LaAgIn<sub>3</sub> in I4mm, tetragonal / r²SCAN / number of electrons in occupied 5d states per La atom: 2.1 / centre of gravity of the occupied La 5d states with respect to the Fermi energy: -1.93 eV / number of electrons in occupied 4f states per La atom: 0.1 / centre of gravity of the occupied La 4f states with respect to the Fermi energy: -1.25 eV / number of electrons in occupied 4d states per Ag atom: 9.7 / centre of gravity of the occupied Ag 4d states with respect to the Fermi energy: -5.41 eV
Ca<sub>6</sub>PtSb<sub>2</sub> in P-62m, hexagonal / r²SCAN+rVV10 / saturation magnetisation μ_0M_s: 0.032 T / spin polarisation at the Fermi level: -69 %
SrGaTeO<sub>5</sub> in C2/c, monoclinic / r²SCAN / electronic density of states N(E<sub>F</sub>) with SO coupling: 0.08 per eV per atom
monoclinic RbLiSnAs₂ in C2/m, No. 12 / r²SCAN+rVV10 / volume per atom: 28.9 A^3/atom
Y<sub>3</sub>Mg<sub>3</sub>RhGa<sub>2</sub> in P-62m, hexagonal / r²SCAN / ΔE<sub>f</sub>: -0.58 eV/atom
MgTiZnGa in Pmmm, orthorhombic / r²SCAN / G: 63.3 GPa / Young modulus: 154 GPa / ν: 0.22 / mass per unit volume: 5.36 g/cm^3 / bulk modulus of elasticity: 90.1 GPa / elastic anisotropy index Aᵁ: 0.70
MgHfCoRh in P4mm, tetragonal / r²SCAN / N(E<sub>F</sub>): 0.34 per eV per atom
rhombohedral Ba₂LaRuO₆ in R3̄, No. 148 / r²SCAN / largest local spin moment inside an integration sphere: 1.61 Bohr magnetons; vs measured: Ba2LaRuO6 (P-1): ordered moment 1.96 μB (powder, for Ru, neutron diffraction)